Simulation summary

At the DFT-PBE level, alpha-MgCl2 (R-3m) (remark: doubtful: it includes the strain energy of another functional's geometry) shows an energy difference ΔE with respect to the octahedral 1T phase of -0.470 meV per atom. According to WC, RbBr (Fm-3m) (on the lattice of KBr) has a m_e* of 0.35 mₑ. At the CHGNet 0.3.0+D3(BJ) (machine-learned potential) level, ordered Cd0.25Mg0.5Zn0.25Te (#111) (+1% strain applied along the [100] axis) shows an energy difference ΔE with respect to the unstrained lattice of 0.058 meV per atom and a uniaxial stress (tension positive) of 0.068 GPa. At the DFT-PBEsol level, FeCo3 (#221) shows an average DOS within approximately ±0.2 eV of the Fermi level of 1.115 states/eV per atom, a Fermi-surface average of v_F of 3.159 10⁵ m/s, a spin polarisation of the electronic states near the Fermi level of -53.76 % and a maximum local spin moment of 2.520 Bohr magnetons. According to DFT-PBE, GaYPbO4 (#107) has a directional harmonic mean hole mass ⟨1/m_h*⟩⁻¹ of 0.491 mₑ. At the DFT-r2SCAN level, a sheet of InS shows a calculated lowest direct band-gap energy E_dir of 2.507 eV. According to PBE+U, sodium manganese(III) oxide (#13) has a net magnetic moment μ of 0.0 μB/atom. At the DFT-PBEsol level, Al3Ga4As7 (#160) shows a directional harmonic mean hole mass ⟨1/m_h*⟩⁻¹ of 0.138 mₑ. At the PBE+U level, V4Fe3CaO12 (#12) shows a lattice parameter a of 10.57 angstrom, a lattice parameter b of 7.479 angstrom, a c of 7.492 angstrom and a lattice angle β of the conventional cell of 134.6 deg. At the DFT-PBEsol level, Cu2CdSnO4 (P-3m1) (+0.75% biaxial strain in the (0001) plane) shows a net magnetic moment μ of 0.1 μB/atom. At the DFT-PBE level, AlIn2As3 (#156) shows an atomic volume of 27 Å³/atom. According to DFT-PBEsol, Na2PNO6 (Pm) (remark: doubtful) has a directional harmonic mean hole mass ⟨1/m_h*⟩⁻¹ of 7.095 mₑ. According to DFT-PBEsol, Ni3Co2Si10 (#139) has a lattice parameter a of 3.779 angstrom, a c of 26.70 angstrom, a ρ of 5.006 g/cm3 and an average nearest-neighbour interatomic distance of 2.292 angstrom. At the SevenNet-0 (machine-learned potential) level, NbCrS2O10 (#75) (+2% strain applied along the [100] axis) (remark: doubtful: the cells may differ in a second way, such as a distortion that only some of them made, so their differences needn't come from the stated change) shows an atomic volume of 12 Å³/atom. At the WC level, rhombohedral germanium monotelluride (biaxial ε_∥ = +1.5%, (0001) plane) shows an atomic volume of 27 Å³/atom. Measurements on unstrained GeTe (Fm-3m) find a volume of 27.16 Å³/atom (diffraction). According to PBE+D3(BJ), VScAs2I2 (#8) has an atomic volume of 27 Å³/atom. At the DFT-PBE level, TaBiBa2O6 (#25) (+1% strain applied along the [001] axis) shows a m_e* of 1.16 mₑ. According to DFT (LDA), ordered SnS0.5Se1.5 (#164) (+2% strain applied along the [1-100] axis) has a calculated energy gap of 0.3 eV. According to DFT-PBE, a sheet of SnSSe (on the lattice of PtSSe) (remark: doubtful) has a valence band maximum below the vacuum level of 6.0 eV. According to DFT-PBEsol, Rh2CuSe4 (#227) (biaxial ε_∥ = +0.5%, (110) plane) has an energy difference ΔE with respect to the unstrained lattice of 0.277 meV per atom and a mean biaxial stress (tension positive) of 0.497 GPa. At the MACE-MPA-0 (machine-learned potential) level, Co2Pd (#15) shows an atomic volume of 13 Å³/atom. At the SevenNet-0 (machine-learned potential) level, Ga3YN4 (#221) (at the lattice parameters of ScGa3N4) shows an aggregate compressional wave velocity V_P of 8.517 km s⁻¹, a transverse acoustic velocity v_T in polycrystalline form of 4.331 km s⁻¹ and a Θ_D (elastic) of 663.9 K. According to rigid-ion Morse (force field), SnGeSi2O8 (Cmm2) (-3% biaxial strain in the (001) plane) has an energy difference ΔE with respect to the unstrained lattice of 27.75 meV per atom and a mean biaxial stress (tension positive) of -16.53 GPa. At the vdW-DF-cx level, RuSi2 (#225) (at the lattice parameters of NiSi2) shows an average DOS within approximately ±0.2 eV of the Fermi level of 0.639 states/eV per atom and a Fermi-surface average of v_F of 6.174 10⁵ m/s.